Calculated properties

According to PBE0, epsilon-FeSi (P213) ((111) biaxial strain, ε = +2%) has a calculated VBM–CBM gap of 2.26 eV. In the lab, unstrained FeSi (P213) shows a band gap of 0.06 eV (electrical transport).